Calculated properties

According to r2SCAN meta-GGA, TiV6Mn2 in C2/m has a D(E) averaged from about 0.2 eV below to about 0.2 eV above EF of 0.949 states/eV per atom.
At the DFT (PBEsol) level, AgSnBi in R-3m shows an E_form of 0.1 eV per atom.
According to AM05, the Y4PdNi(001) surface in C2/c (7.7 Å thin film) has a D(E) averaged from about 0.2 eV below to about 0.2 eV above EF of 1.258 states/eV per atom.
According to HSE06+D3(BJ), arsenic at the selenium position (As_Se) (site 1 of 3) in TaSn2S3Se3 in P3m1 (1/12 substitution) has a ΔE_sub of 1.8 eV.
According to r2SCAN meta-GGA, lithium at the cadmium position (Li_Cd) (site 2 of 2) in ordered Cd0.5Zn0.5Se0.5Te0.5 in Pm (1/8 substitution) has a cell length a of 7.054 Å, a b lattice parameter of 4.230 Å, a lattice parameter c of 7.560 Å, a ⟨dNN⟩ (dopant site, 4-fold coordination) of 2.626 Å and a per-atom volume change ΔV/V0 of -1.399 %.
At the HSE06 hybrid DFT level, SnPbSi4Ge6 in C2 shows a calculated bandgap energy of 0.8 eV.
At the HSE06 hybrid DFT level, a neutral zinc interstitial (Zn_i) in Y2ScZn in P4mm (periodic cell with 32 atoms) shows a D(E) averaged from about 0.4 eV below to about 0.4 eV above EF of 0.823 states/eV per atom.
At the DFT-LDA level, the ZrAgAl(110) surface in I4mm (10.7 Å thin film) shows a D(E) averaged from about 0.2 eV below to about 0.2 eV above EF of 0.661 states/eV per atom.
At the r2SCANh level, hexagonal GeSe shows a calculated width of the largest electronic gap close to EF of 0.439 eV and a calculated E_LUMO − E_HOMO of 0.439 eV. In experiments on GeSe (P63mc), the optical gap is 0.5 eV (nanostructure, doped, 295 K, synchrotron FTIR absorbance).
At the DFT (PBEsol) level, a neutral tungsten vacancy defect (Vac_W) (site 2 of 3) in WSe2 in P-6m2 (supercell size: 36 atoms, chemical potential limit: Se-rich) (remark: doubtful: it includes the strain energy of another functional's geometry) shows an E_form of 3.2 eV.
At the r2SCAN meta-GGA level, ordered Ca2Mg0.5Cd0.5PAs in Cm shows a hole conductivity effective mass (directional harmonic mean) of 0.615 m₀, a shear modulus (VRH average) of 33.29 GPa, a VRH Young's modulus of 82.12 GPa, a mixing enthalpy with respect to Cmc21 Ca2MgPAs and Cmc21 Ca2CdPAs of 0.265 meV atom⁻¹, a VRH Poisson's ratio of 0.233 and a speed of sound (longitudinal, polycrystalline) of 5.287 km/s.
According to vdW-DF-cx, a neutral ruthenium vacancy defect (Vac_Ru) in RuPtNi2Al4 in P4mm (vs. pure elements, 32 atoms/cell) (remark: doubtful: it includes the strain energy of another functional's geometry) has an E_form of 1.8 eV.
At the SG4 level, a neutral platinum vacancy defect (Vac_Pt) in YPt2Cu in P4/mmm (vs. pure elements, 32 atoms/cell) (remark: doubtful: it includes the strain energy of another functional's geometry) shows an E_form of 2.2 eV.
According to r2SCAN+rVV10, a neutral Bi vacancy in SrBiAs in Cmcm (30-atom cell, from the pure elements) (remark: doubtful: the cells may differ in a second way, such as a distortion that only some of them made, so their differences needn't come from the stated change) has an E_form of 0.8 eV.
According to HSE06 hybrid DFT, Sn2TiTe3Se3 in P1 has a D(E) averaged from about 0.4 eV below to about 0.4 eV above EF of 0.354 states/eV per atom.
According to HSE06 hybrid DFT, the (11-20) surface of CrTiHfN3 in P3m1 (6.1 Å film) (remark: not the ground state; doubtful: the cells may be in different spin or electronic states, so their differences needn't come from the stated change) has a vacuum work function of 3.0 eV.